DFT results

Q: What does DFT-r2SCAN give for the potassium platinum carbide K2PtC2 (P-3m1)?
A: The theoretical density is 4.155 g/cc, the mean nearest-neighbor separation is 2.105 angstrom, the lattice parameter a is 5.137 angstrom, the unit-cell edge length c is 5.198 angstrom and the average distance from K to its 9 nearest neighbors is 3.258 angstrom.
Experiment gives K2PtC2 (P-3m1) a = 5.123 Å (298 K, neutron powder diffraction).

Q: What does DFT-PBE give for ScGaAlBP4 (Pm) (1/1 superlattice)?
A: The mean atomic volume is 19 Å³ per atom.

Q: What does rVV10 give for a nanosheet of tin sulfide SnS2 (untwisted bilayer, S over a subsurface S site of the other layer)?
A: The electron affinity is 5.4 eV.

Q: What does HSE03 give for a nanosheet of SbNbC2 (double layer, interlayer rotation 180°, Sb at the C top site) (remark: doubtful)?
A: The electron affinity is 5.4 eV.

Q: What does DFT-PBE give for δ-HfN?
A: The lattice parameter a is 4.548 angstrom, the theoretical density is 13.59 g/cc, the mean nearest-neighbor separation is 2.274 angstrom and the average distance from Hf to its 6 nearest neighbors is 2.274 angstrom.
Experimentally, it has a = 4.525 Å (rock-salt) and a density of 13.8 g/cm³.

Task: estimate the DFT-r2SCAN result for AgAlTe2 (I-42d).
Answer: mean atomic volume 31 Å³ per atom
As measured, it has a volume of 29.31 Å³/atom (diffraction).

Task: estimate the DFT-PBE result for Cd2ZnHgS2Se2 (Pm) (2/2 superlattice).
Answer: mean atomic volume 26 Å³ per atom

Task: estimate the DFT-PBE result for MnFe2Co (P-6m2) (remark: doubtful).
Answer: net magnetization 0.6 Bohr magnetons per atom

Q: What does PBE+D3(BJ) give for a nanosheet of SbGaSe2Te (double layer, interlayer rotation 180°, Se at the Sb top site)?
A: The lattice parameter a is 3.926 angstrom, the mean nearest-neighbor separation is 2.762 angstrom, the thickness t measured between outermost atomic centres is 16.14 angstrom and the center-to-center interlayer distance is 9.523 angstrom.

Task: estimate the DFT-PBEsol result for intermetallic Ti2TaNbCu4 (P4/mmm).
Answer: heat of formation 0.1 eV per atom

Task: estimate the PET-OMat-S (machine-learned potential) result for CsSnI2Br (Pmmm).
Answer: mean atomic volume 46 Å³ per atom

Q: What does optB88-vdW give for Sn4TeSSe2 (P4/mmm) (1 + 1 superlattice)?
A: The heat of formation is -0.5 eV per atom.

Q: What does DFT-PBE give for CdMgZn2Se2S2 (Cmm2) (1/1 superlattice)?
A: The heat of formation is -0.8 eV per atom.

Task: estimate the revPBE result for zinc-blende AlP.
Answer: mean atomic volume 21 Å³ per atom

Q: What does HSE06@PBE give for a nanosheet of SnBiSbTe4 (double layer, interlayer rotation 180°, Te at the Sb top site)?
A: The ionization energy is 4.9 eV.

Task: estimate the DFT (LDA) result for a nanosheet of indium sulfide InS (2L, θ = 180°, S-over-hollow registry).
Answer: computed E_gap 1.2 eV

Task: estimate the SevenNet-l3i5 (machine-learned potential) result for the lanthanum aluminum gallium oxide La2AlGaO6 (P4/mmm) (1/1 superlattice).
Answer: bulk modulus K 186 GPa

Q: What does PBE+D3(BJ) give for a nanosheet of Pt2STe (double layer, interlayer rotation 180°, S at the Pt top site)?
A: The computed E_gap is 0.0 eV.

Q: What does DFT-HSE06 give for NaLiTaNbO6 (R3) (1/1 superlattice)?
A: The computed E_gap is 4.6 eV.

Q: What does PBE+D3(BJ) give for a nanosheet of platinum sulfide PtS2 (bilayer, 180° twist, S on top of S)?
A: The lattice parameter a is 3.536 angstrom, the mean nearest-neighbor separation is 2.389 angstrom, the thickness t measured between outermost atomic centres is 8.490 angstrom and the center-to-center interlayer distance is 6.008 angstrom.

Task: estimate the optB86b-vdW result for SnPbSi4Ge6 (Pmm2) (1/1 superlattice) (remark: doubtful: it includes the strain energy of another functional's geometry).
Answer: heat of formation 0.1 eV per atom

Q: What does MACE-MPA-0 (machine-learned potential) give for Pt (I4/mmm)?
A: The mean atomic volume is 16 Å³ per atom.
In the lab, Pt (Fm-3m) shows a volume of 15.08 Å³/atom (diffraction).

Q: What does HSE06@PBE give for the aluminum gallium nitride AlGaN2 (P3m1) (4/4 superlattice)?
A: The computed E_gap is 3.5 eV.

Task: estimate the DFT (LDA) result for a sheet of GeBiSbTe4 (remark: doubtful).
Answer: ionization energy 5.4 eV